DFT results

InAl3P3Bi [P3m1] by HSEsol → calculated lowest direct bandgap 0.332 eV
AlEuSr2 [P4mm] by SevenNet-0 (machine-learned potential) → elastic constant C44 8.07 GPa, Poisson's ratio νH in the Hill approximation 0.311, isotropic aggregate VP 2.752 km s⁻¹, polycrystalline transverse sound velocity 1.442 km s⁻¹, ΘD (elastic) 139.7 K
AlGa3Se4 [C2] by DFT (LDA) → mean atomic volume 23 Å^3/atom
Cu5AuAg2 [Cmmm] by DFT-r2SCAN → formation enthalpy 0.1 eV per atom
CdAgLaSb2 [P3m1] by SCAN → mean atomic volume 28 Å^3/atom
Al3In2PAs4 [I-4m2], at 4 GPa by optB88-vdW → calculated Eg 1.2 eV
IrLaSiN [P4/nmm] by DFT-HSE06 → calculated Eg 0.0 eV
Pd3Li2O4 [Immm] by MS1 → mean atomic volume 11 Å^3/atom
Ni2ReTi3 [P4/mmm], +3% uniaxial strain along [100] by MACE-MPA-0 (machine-learned potential) → elastic strain energy 6.141 meV/atom, uniaxial normal stress (compression negative) 4.671 GPa
BaZnO2 (barium zincate) [Cmcm], -1% biaxial strain in the (010) plane by rigid-ion Morse (force field) → elastic strain energy 1.216 meV/atom, avg. in-plane stress (+ = tension) -1.277 GPa
MnGa2O4 (manganese gallate) [I-4] by EV93 → net magnetization 0.7 Bohr magnetons per atom
ZrSb2 (zirconium diantimonide) [I4/mcm] by LAK → formation enthalpy -0.5 eV per atom
Na3Au3H4F2 [Cm] by DFT-PBEsol (remark: without LO-TO splitting) → highest-frequency Γ mode without LO–TO splitting 2251 1/cm
HfSn2O4 [P4_2/mbc] by r2SCAN+rVV10 → formation enthalpy -2.4 eV per atom
Zr3CN2 [P-3m1] by mBEEF → density of states N(E) averaged over approximately EF ± 0.2 eV 0.295 states/eV per atom
InZn2AgO4 [I-42m], -3% uniaxial strain along [110] by PET-MAD-S 1.6 (machine-learned potential) (remark: without LO-TO splitting) → highest-frequency Γ mode without LO–TO splitting 584 1/cm
AlCuBe2Te4 [I-42m], at 3 GPa by DFT-r2SCAN → calculated Eg 1.8 eV
BaFeRhP2 [I-4m2] by DFT-PBEsol → mean atomic volume 18 Å^3/atom
GeSi7 [P-43m], -1.2% uniaxial strain along [111] by WC → calculated Eg 0.2 eV
WMoN4 [Pmm2] by DFT-r2SCAN → calculated Eg 1.2 eV
LaZnAsO [R-3m] by BLYP → direction-averaged hole mass mh (harmonic mean) 0.362 mₑ
BaZnBiH [P3m1] by LAK → direction-averaged hole mass mh (harmonic mean) 0.083 mₑ
Al2SbAs [P4/mmm], +1.2% uniaxial strain along [110] by PET-OMat-S (machine-learned potential) → lowest ω_opt(Γ) (< 0 if imaginary) -81.52 1/cm
MoWSn2Te8 [P3m1] by DFT-PBEsol → calculated Eg 0.0 eV
Zn2CdSe2S [Cc] by DFT (LDA) → CBM effective mass 0.08 mₑ
Ba4SeTe3 [Pmmm], at 4.5 GPa by DFT-r2SCAN → lattice parameter along the a axis 4.736 Å, b 6.723 Å, lattice parameter c 9.508 Å, theoretical density 5.546 g cm⁻³, average distance from each atom to its closest neighbor 3.322 Å, minimum first-shell coordination distance d_min of Ba 3.269 Å
Co6SiGe2 [P-62m] by MACE-MPA-0 (machine-learned potential) → K0 205 GPa
PdScSi [P-6m2] by DFT-HSE06 → mean atomic volume 17 Å^3/atom
Na2KP [Fm-3m] by DFT-r2SCAN → calculated Eg 1.7 eV
Ni4CaO8 [R-3m], -1.5% uniaxial strain along [0001], other dimensions held by DFT-r2SCAN → net magnetization 0.2 Bohr magnetons per atom
α-zinc diphosphide, -2.25% uniaxial strain along [001] by DFT-PBEsol → mean atomic volume 19 Å^3/atom; vs experiment: unstrained ZnP2 (P41212): volume 19.99 Å³/atom (diffraction)
LaLuNiCu [Amm2] by DFT-PBEsol → bulk resistivity at room temperature 43 μΩ·cm